Calculated properties

| crystal | symmetry | system | experimental value | functional | remark | result |
|---|---|---|---|---|---|---|
| Zn3(BO3)(PO4) | Cm | holes | - | r2SCAN + SOC | - | Seebeck coefficient S at T = 600 K and doping concentration 1e+18 cm⁻³ 754 μV K⁻¹; Seebeck coefficient S at T = 600 K and doping concentration 1e+19 cm⁻³ 555 μV K⁻¹; Seebeck coefficient S at T = 600 K and doping concentration 1e+20 cm⁻³ 357 μV K⁻¹; Seebeck coefficient S at T = 600 K and doping concentration 1e+21 cm⁻³ 160 μV K⁻¹ |
| tetragonal LuB₂C₂ | No. 127 | - | - | r2SCAN | - | phonon energy at 50% accumulation of the 77 K electrical resistivity 13 meV |
| trigonal NiSnTeO₆ | No. 163 | - | - | r2SCAN+U | - | 1D u_rms(Ni) at 298 K 0.062 Å; 1D u_rms(Sn) at 298 K 0.053 Å; 1D u_rms(Te) at 298 K 0.048 Å; 1D u_rms(O) at 298 K 0.069 Å |
| tetragonal Li₂B₄O₇ | No. 110 | - | C11 = 128.4 GPa (single crystal, 298 K), C12 = 0.5 GPa (single crystal), C13 = 30 GPa (single crystal), C33 = 54.8 GPa, C44 = 57.3 GPa (tetragonal), C66 = 46 GPa (single crystal) | r2SCAN | - | elastic constant C11 132 GPa; elastic constant C12 -2.0 GPa; elastic constant C13 24.8 GPa; elastic constant C33 44.3 GPa; elastic constant C44 57.2 GPa; elastic constant C66 57.9 GPa |
| AgZr2(PO4)3 | R-3c | - | - | r2SCAN | - | relative change in cell parameter a (%) for a relative volume change of 1% 0.26; percentage change in lattice constant c for a volume change of 1% 0.48 |
| monoclinic CuBSe₂ | No. 12 | - | - | r2SCAN | - | root mean square displacement (RMSD) of Se along the crystallographic a axis at 298 K 0.093 Å; rms displacement of Se along the b axis at 298 K 0.103 Å; 298 K rms displacement ⟨u_c²⟩^(1/2) of selenium atoms 0.106 Å |
| monoclinic KLaP₄O₁₂ | No. 4 | - | - | r2SCAN | signs depend on the cell's orientation | lattice-mediated part of the Pockels coefficient r32 0.92 pm/V; lattice-mediated part of the Pockels coefficient r43 0.75 pm/V; lattice-mediated part of the Pockels coefficient r12 0.20 pm/V; lattice-mediated part of the Pockels coefficient r22 0.42 pm/V; lattice-mediated part of the Pockels coefficient r41 -0.06 pm/V; lattice-mediated part of the Pockels coefficient r63 0.06 pm/V |
| rhombohedral ErAl₃(BO₃)₄ | No. 155 | at 600 K | - | r2SCAN | - | lattice thermal conductivity κL 5.2 W/(m K); lattice thermal conductivity κ_pure of isotopically pure material 5.2 W/(m K); polycrystalline lattice thermal conductivity (100 nm grain size) 4.6 W/(m K); thermal diffusivity due to phonons 1.3 mm²/s; CV/V 3.84 MJ/(m³ K); heat-capacity-weighted anharmonic linewidth-to-frequency ratio in percent 2.4 |
| MnPtAsO6 | C2/c | at 300 K | - | r2SCAN+U | - | median speed of heat-carrying phonons along the highest-κ direction 2.9 km s⁻¹; median lifetime of heat-carrying phonons along the direction of highest thermal conductivity 14 ps |
| orthorhombic ZrRhP | No. 62 | - | - | r2SCAN | - | 1D u_rms(Zr) at 298 K 0.059 Å; 1D u_rms(Rh) at 298 K 0.064 Å; 1D u_rms(P) at 298 K 0.063 Å |
| InAlS3 | Cmc21 | - | - | r2SCAN and r2SCAN+rVV10 | - | highest polar LO phonon frequency 524 cm⁻¹ |
| orthorhombic NiSeO₄ | No. 63 | - | - | r2SCAN+U | - | nickel phonon band centre 210 cm⁻¹; selenium phonon band centre 343 cm⁻¹; oxygen phonon band centre 471 cm⁻¹ |
| HgZnS2 | Pmc21 | - | - | r2SCAN | - | largest linear electro-optic coefficient 6.96 pm/V; maximum electro-optic figure of merit n³r 128 pm/V; highest n³r normalized by the relative permittivity in the field direction 9.07 pm/V |
| γ-Ni₂Zn₁₁ | - | - | - | r2SCAN | - | phonon energy at 50% accumulation of the 77 K electrical resistivity 11 meV |
| InSb-IV | No. 63 | - | - | r2SCAN | - | a-axis plasma energy 7.6 eV; plasma frequency along the b axis 7.4 eV; Drude plasma energy ħω_p in the c direction 3.2 eV |
| trigonal BaCu₂GeS₄ | No. 152 | - | BaCu2GeS4 (P31): volume = 21.65 Å³/atom (diffraction) | r2SCAN | - | average volume per atom 21.6 Å3/atom |
| tetragonal FeSb₂O₆ | No. 136 | - | - | r2SCAN+U | - | dNN(Sb–O) 1.99 Å; dNN(Fe–O) 2.07 Å |
| trigonal Pt₂Al₃ | No. 164 | - | - | PBEsol + SOC | - | Tc using a Morel–Anderson pseudopotential μ* of 0.10 0.00 K; Tc using a Morel–Anderson pseudopotential μ* of 0.16 0.00 K |
| hexagonal La₃MnAlS₇ | No. 173 | at 600 K | - | r2SCAN | - | frequency ω at which the normalized cumulative κL of 100 nm grains reaches 50% 40 cm⁻¹; frequency ω at which the normalized cumulative κL of 100 nm grains reaches 90% 118 cm⁻¹ |
| orthorhombic BaSr₄S₅ | No. 71 | at 600 K | - | r2SCAN+rVV10 | - | lattice thermal conductivity κL in the a direction 3.5 W/(m K); b-axis lattice thermal conductivity 3.4 W/(m K); κ_lat (c axis) 2.7 W/(m K) |
| orthorhombic NiPd₂Te₂ | No. 72 | - | - | r2SCAN | - | average second-order on-site IFC of Ni atoms 116 N/m; average second-order on-site IFC of Pd atoms 68 N/m; average second-order on-site IFC of Te atoms 131 N/m |
| sibirskite (CaBO₂(OH)) | - | - | - | r2SCAN | without LO-TO splitting | highest optical phonon frequency at Γ 2936 cm⁻¹ |
| MnHfO3 | R-3 | - | - | HSE06 | - | electronic contribution to the dielectric constant 4.05; real part of the refractive index 2.01; birefringence 0.088; below-gap reflectance 0.113; electronic polarizability αe 7.34 Å³ per formula unit |
| tetragonal Ba₃Fe₂O₅Te | No. 123 | - | - | r2SCAN | - | largest phonon frequency in the Brillouin zone 726 cm⁻¹; highest LO phonon frequency at Γ 726 cm⁻¹; average phonon wavenumber 232 cm⁻¹; Debye characteristic temperature from the first moment of the phonon spectrum 446 K; maximum phonon gap width Δω_max 143 cm⁻¹; zero-point energy 43.2 meV atom⁻¹ |
| cubic Tb₃Au₃Sb₄ | No. 220 | - | - | r2SCAN | - | conduction-band Fröhlich electron–phonon coupling constant 0.188; electron polaron binding energy Ep 2.4 meV; polaron mass for electrons 0.28 m0; hole Fröhlich parameter αh 0.347; hole polaron binding energy 4.4 meV; h⁺ polaron eff. mass 0.91 m0 |
| rhombohedral CuSb₃(PO₄)₆ | No. 146 | at 600 K | - | r2SCAN | - | percentage ratio of third-order to harmonic forces under classical thermal sampling 18; four-phonon scattering as a percentage of all scattering of heat-carrying phonons 37; percentage contribution of tunneling to thermal conductivity 59 |
| Cr2TeO6 | P42/mnm | - | - | r2SCAN+U | - | 1D u_rms(Cr) at 0 K 0.035 Å; 1D u_rms(Te) at 0 K 0.026 Å; 1D u_rms(O) at 0 K 0.051 Å |
| fergusonite LuNbO4 | C2/c | holes | - | r2SCAN + SOC | - | Seebeck coefficient S at T = 300 K and doping concentration 1e+18 cm⁻³ 652 μV K⁻¹; Seebeck coefficient S at T = 300 K and doping concentration 1e+19 cm⁻³ 454 μV K⁻¹; Seebeck coefficient S at T = 300 K and doping concentration 1e+20 cm⁻³ 262 μV K⁻¹; Seebeck coefficient S at T = 300 K and doping concentration 1e+21 cm⁻³ 103 μV K⁻¹ |
| orthorhombic Ho₃GaS₆ | No. 36 | at 300 K | - | r2SCAN | - | percentage ratio of third-order to harmonic forces under classical thermal sampling 18; four-phonon scattering as a percentage of all scattering of heat-carrying phonons 5; percentage contribution of tunneling to thermal conductivity 6 |
| triclinic CuWO₄ | No. 2 | - | - | r2SCAN | - | 1D u_rms(Cu) at 0 K 0.042 Å; 1D u_rms(W) at 0 K 0.028 Å; 1D u_rms(O) at 0 K 0.054 Å |
| Li2FeBr4 | Cmmm | - | - | r2SCAN+U | - | 1D u_rms(Li) at 0 K 0.114 Å; 1D u_rms(Fe) at 0 K 0.052 Å; 1D u_rms(Br) at 0 K 0.050 Å |
| rhombohedral YScSe₃ | No. 146 | - | - | r2SCAN+rVV10 | - | 298 K rms displacement ⟨u_c²⟩^(1/2) of yttrium atoms 0.107 Å; u_rms,⊥c(Y, 298 K) 0.089 Å; 298 K rms displacement ⟨u_c²⟩^(1/2) of scandium atoms 0.092 Å; u_rms,⊥c(Sc, 298 K) 0.097 Å; 298 K rms displacement ⟨u_c²⟩^(1/2) of selenium atoms 0.098 Å; u_rms,⊥c(Se, 298 K) 0.094 Å |